Simulation summary

Crystal	Symmetry	System	Theory	Remark	Result	experiment
bromellite (BeO)	-	-3% uniaxial strain along [0001]	HSE06@PBE	-	calculated band gap 9.57 eV	unstrained BeO (P63mc): band gap 10.4 eV
ordered In$_{0.5}$Al$_{0.5}$Sb	R3m	at 8 GPa	GW (G₀W₀@PBE)	-	calculated band gap 1.25 eV	-
ScYLu$_2$O$_6$	R32	at 4.5 GPa	DFT (PBE)	-	V/N 13.5 A^3/atom	-
shandite-type Pd$_3$Pb$_2$S$_2$	-	+2% uniaxial strain along [11-20]	DFT (PBEsol)	-	a-axis length 5.928 Å; unit-cell edge length c 13.76 Å; ρ$_{calc}$ 9.354 g/cc; mean distance to the closest neighbouring atom 2.496 Å; minimum distance from Pd to its nearest neighbors 2.329 Å; distance from Pd to its farthest first-shell neighbor 2.333 Å	unstrained Pd3Pb2S2 (laflammeite, monoclinic): density 9.41 g/cm³ (natural mineral, calculated from X-ray cell)
Pb$_6$S$_3$SeTe$_2$	P2/m	-	DFT (PBE)	-	a-axis length 7.642 Å; b-axis lattice constant 4.411 Å; unit-cell edge length c 10.81 Å; ρ$_{calc}$ 7.628 g/cc; mean distance to the closest neighbouring atom 3.074 Å; conventional unit-cell parameter β 90.03 °	-
t-HfO$_2$	-	-1% uniaxial strain along [001]	DFT (PBEsol)	-	V/N 10.8 A^3/atom	unstrained HfO2 (P21/c): volume 11.53 Å³/atom (diffraction)
CsO$_3$Br	R3m	-	DFT (PBE)	without LO-TO splitting	highest optical phonon frequency at Γ 761 cm-1	-
La$_2$AuPb$_3$Si$_3$	Amm2	at 1 GPa	MACE-MPA-0 (machine-learned potential)	-	V/N 26.4 A^3/atom	-